Simulation summary

CaPdRuSi₂ (space group I4̄m2) by WC (remark: doubtful: it includes the strain energy of another functional's geometry) -> heat of formation -0.79 eV per atom
CoGe₂ (space group I4/mcm) by HSE06 hybrid DFT (remark: doubtful: it includes the strain energy of another functional's geometry) -> heat of formation 0.11 eV per atom
ordered AlP₀.₂₅As₀.₇₅ (space group Pmm2) by PET-MAD-S 1.6 (machine-learned potential) -> heat of formation -0.64 eV per atom
M'-type YTaO₄ by r2SCAN+rVV10 (remark: doubtful: it includes the strain energy of another functional's geometry) -> heat of formation -3.66 eV per atom; vs measured: formation enthalpy = -2067 kJ/mol (M' monoclinic, powder, 298 K, oxide melt solution calorimetry with literature oxide enthalpies)
Li₃CuCl₄ (space group I4̄2m) by r2SCAN meta-GGA -> heat of formation -1.69 eV per atom
Rb₃AgF₄ (space group Immm) by TPSS (remark: doubtful: it includes the strain energy of another functional's geometry) -> heat of formation -2.18 eV per atom
K₂CdSiSe₄ (space group I4̄) by r2SCAN meta-GGA -> heat of formation -1.02 eV per atom
Y4O4I3Br (space group Cm) by MACE-MPA-0+D3(BJ) (machine-learned potential) -> heat of formation -3.03 eV per atom
NaCdI3 (space group C2/m) by vdW-DF2 -> heat of formation -1.10 eV per atom
NiSi (space group Immm) by rev-vdW-DF2 -> heat of formation -0.34 eV per atom; vs measured: NiSi (Pnma): formation enthalpy = -85.3 kJ/mol (298 K)
K₅AgO₂S (space group P4/mmm) by SCAN+rVV10 -> heat of formation -1.19 eV per atom
Ti3Pt3GeSi2 (space group Imm2) by HSE06 hybrid DFT -> heat of formation -1.10 eV per atom
ScAlPAs (space group Cc) by r2SCAN meta-GGA -> heat of formation -0.86 eV per atom
Li2CN2 (space group R-3m) by PET-MAD-S 1.6 (machine-learned potential) -> heat of formation -0.80 eV per atom
Ca₆AlPbO₂ (space group Fm3̄m) by LAK (remark: doubtful: it includes the strain energy of another functional's geometry) -> heat of formation -1.52 eV per atom
InBPAs (space group Pmm2) by LAK -> heat of formation 0.05 eV per atom
MgZn₂Se₂Te (space group P3m1) by HSE06 hybrid DFT (remark: doubtful: it includes the strain energy of another functional's geometry) -> heat of formation -0.87 eV per atom
Ba₂SrTiSn₂O₉ (space group P3̄m1) by r2SCAN meta-GGA -> heat of formation -2.78 eV per atom
Heusler HfCo₂Sn (space group Fm3̄m) by vdW-DF-cx -> heat of formation -0.39 eV per atom
NiAu₃ (space group P4/mmm) by SCAN+rVV10 (remark: doubtful: it includes the strain energy of another functional's geometry) -> heat of formation 0.04 eV per atom
Ca₂NiAuIn₄ (space group Amm2) by optPBE-vdW -> heat of formation -0.46 eV per atom
RbNaCdF₆ (space group P312) by WC (remark: doubtful: a missing or small moment may come from starting with too little spin, or none) -> heat of formation -1.86 eV per atom
BeMgGeTe₄ (space group I4̄) by DFT (PBEsol) -> heat of formation -0.30 eV per atom
Ti₃In (space group I4/mmm) by vdW-DF (remark: doubtful: it includes the strain energy of another functional's geometry) -> heat of formation -0.06 eV per atom
TiW₂RuN₂ (space group Imm2) by HSE06 hybrid DFT -> heat of formation -0.44 eV per atom
OsB2 (space group P63/mmc) by RPA@r2SCAN -> heat of formation -0.17 eV per atom
Pb₂ZnSSe₂ (space group Imm2) by DFT (PBEsol) -> heat of formation -0.45 eV per atom
Pb₃SnSe₂S₂ (space group C2/m) by r2SCAN+rVV10 -> heat of formation -0.64 eV per atom
ordered GaP₀.₅Sb₀.₅ (space group Pmc2₁) by PET-OMat-S (machine-learned potential) -> heat of formation -0.23 eV per atom
AlGe (space group Cm) by LAK (remark: doubtful: it includes the strain energy of another functional's geometry) -> heat of formation 0.18 eV per atom
Hg2Pb2Te3Se (space group Fmm2) by r2SCAN meta-GGA -> heat of formation -0.22 eV per atom
MoNiGe (space group Pnma) by MS-B86bl (remark: doubtful: it includes the strain energy of another functional's geometry) -> heat of formation -0.25 eV per atom